Compound  Symmetry  Method  Mean atomic volume [Å³/atom]  experiment
ZrC  P6/mmm  MACE-MPA-0 (machine-learned potential)  13.8  ZrC (Fm-3m): volume 12.98 Å³/atom (298 K, diffraction)